First-principles data

| Formula | Symmetry | lab value | Method | Cell volume per atom [Å^3/atom] |
|---|---|---|---|---|
| strontium fluoride iodide (SrIF) | P63/mmc | - | r²SCAN | 26.3 |
| ordered Cd0.5Zn0.5TiO3 | R3 | - | r²SCAN | 10.8 |
| orthorhombic calcium titanium trioxide | Pnma | volume 11.17 Å³/atom (298 K, diffraction) | r²SCAN | 11.1 |
| Ta3Sn2CsO10 | Amm2 | - | GGA-PBE | 15.7 |
| PdSbTe | P213 | volume 23.27 Å³/atom (diffraction) | r²SCAN | 24.1 |
| In5RhTh | P4/mmm | - | r²SCAN | 23.9 |
| Li7Ba2Au | Amm2 | - | GGA-PBEsol | 26.2 |
| PbHgTb | Cmmm | - | r²SCAN | 26.4 |
| Mo2TaC | I4/mmm | - | r²SCAN | 13.8 |
| lanthanum dioxide carbonate (La2O2(CO3)) | Cmcm | - | r2SCAN+D4 | 14.3 |
| cesium lanthanum double tungstate (CsLaW2O8) | P4/nnc | - | r²SCAN | 17.4 |
| YAlO3 | P63cm | YAlO3 (P63/mmc): volume 12.34 Å³/atom (diffraction) | r²SCAN | 11.7 |